DFT (PBEsol) gives RbUF₆ [#148] a heat of formation of -3.41 eV per atom. Experiment gives RbUF6 (C2/m) a formation enthalpy of -2720 kJ/mol, or -3.53 eV/atom (298.15 K, solution calorimetry).
HSE06 hybrid DFT gives Rb3RhH6 [Fm-3m] (at 3 GPa) a calculated band-gap energy of 4.85 eV.
r2SCAN meta-GGA predicts that NiAgCu₃ [#8] (remark: doubtful: it includes the strain energy of another functional's geometry) has a heat of formation of 0.12 eV per atom.
r2SCAN meta-GGA predicts that Ba₄Zr₃TiO₁₂ [#123] (pressure: 2 GPa) has a cell volume per atom of 14.2 A^3/atom.